First-principles data

When CsSnF3 (space group Pm-3m) is calculated with PBE, the mean atomic volume is 21.9 Å³ per atom. In experiments on CsSnF3 (P21/c), the volume is 22.72 Å³/atom (296 K, diffraction).